First-principles data

According to RPBE, Co2 Pd1 Ru1 Si8 (P4/mmm) has a volume of 14.6 Å³/atom.
According to PET-MAD-S 1.6 (machine-learned potential), Cu1 Ge3 Te4 (Cmmm) (P = 8 GPa) has a volume of 22.1 Å³/atom.
According to PBEsol, O6 Sn1 Sr2 Ti1 (Fm-3m) (uniaxial [110] strain of +2.4%) has a volume of 12.7 Å³/atom.
According to PET-MAD-S 1.6 (machine-learned potential), Ba1 O6 Sr1 Ti2 (P4/mmm) (uniaxial [001] strain of +1.6%) has a volume of 12.4 Å³/atom.
At the PET-MAD-S 1.6 (machine-learned potential) level, Ti4AlC2Sn (P-6m2) shows a volume of 14.4 Å³/atom.
At the PBE level, Ni3 Si1 (Pm-3m) shows a volume of 10.8 Å³/atom.
According to PBEsol, Ru2Si (P-62m) has a volume of 13.2 Å³/atom.
At the PBE level, Ga3 O6 Sc1 (Cm) ((001) biaxial strain, ε = -2.4%) shows a volume of 11.3 Å³/atom.
According to PET-OMat-S (machine-learned potential), C1 Ge1 Si2 (R3m) (uniaxial [0001] strain of +1.5%) has a volume of 15.4 Å³/atom.
According to PBE, layered LiTiO2 (uniaxial [1-100] strain of -1.6%) has a volume of 9.2 Å³/atom.
At the PBEsol level, Ba2 Hf1 Nb1 O6 (P4/mmm) shows a volume of 14.0 Å³/atom.
At the PBE level, Br3 Cl1 O10 Pb6 W2 (Amm2) (uniaxial [001] strain of -1%) shows a volume of 20.0 Å³/atom.
According to PBE, CSiO4 (I-4) has a volume of 10.8 Å³/atom.
At the rev-vdW-DF2 level, SnMgTe2 (P-6m2) (at 1 GPa) shows a volume of 37.8 Å³/atom.
According to PET-MAD-S 1.6 (machine-learned potential), zincblende SiSn has a volume of 27.4 Å³/atom.
At the MACE-MPA-0 (machine-learned potential) level, Nb1 O9 Sr3 Ti2 (P4/mmm) shows a volume of 12.8 Å³/atom.
At the PBE+D3 level, Mg1 O2 Zn1 (R-3m) (uniaxial [0001] strain of +1.2%) shows a volume of 9.8 Å³/atom.
At the PBE level, Ge3 N8 Zr3 (R3) shows a volume of 13.8 Å³/atom.
In the lab, unstrained GeO2 (P42/mnm) shows a volume of 9.22 Å³/atom (diffraction). At the WC level, tetragonal GeO2 (uniaxial [100] strain of +1.6%) shows a volume of 9.7 Å³/atom.
At the PET-OMat-S (machine-learned potential) level, Lu2 O6 Sc1 Y1 (R3) shows a volume of 14.2 Å³/atom.
At the GFN1-xTB (tight binding) level, Mo1 Nb1 S2 Se2 (P3m1) (uniaxial [1-100] strain of -1%) shows a volume of 17.8 Å³/atom.
According to PBEsol, Al3 In1 Ni2 (Fmm2) has a volume of 14.8 Å³/atom.
Experiment gives F6 Ir1 Rb2 (P-3m1) a volume of 16.45 Å³/atom (296 K, diffraction). At the PBE level, F6 Ir1 Rb2 (P-3m1) shows a volume of 17.7 Å³/atom.
Experimentally, In1 Te1 (Fm-3m) has a volume of 29.22 Å³/atom (diffraction). According to PBEsol+D3, In1 Te1 (C2/m) has a volume of 29.3 Å³/atom.
According to GFN1-xTB (tight binding), Co3 Mo1 Si8 (Cmmm) has a volume of 15.0 Å³/atom.
Experimentally, Br3 Cs1 Cu2 (Cmcm) at ambient pressure has a volume of 29.52 Å³/atom (diffraction). At the PBEsol level, Br3 Cs1 Cu2 (Cmcm) (P = 2 GPa) shows a volume of 25.2 Å³/atom.
According to PET-OMat-S (machine-learned potential), BiMn2SbO6 (R3) (+0.75% biaxial strain in the (0001) plane) has a volume of 13.2 Å³/atom.
At the MACE-MPA-0 (machine-learned potential) level, Cd4 Hg2 S1 Te5 (P3m1) shows a volume of 35.3 Å³/atom.
At the PBE+U level, Sr2NiB6O12 (R-3) shows a volume of 11.0 Å³/atom.
At the r²SCAN level, Ta2Nb3N5 (R-3m) shows a volume of 10.9 Å³/atom.
At the PBE+U level, NaLi2Mn6O12 (P-3) shows a volume of 10.1 Å³/atom.
When C1 Zr1 (Fm-3m) is measured, the volume is 12.98 Å³/atom (298 K, diffraction). At the PBE level, C1 Zr1 (R3m) shows a volume of 16.4 Å³/atom.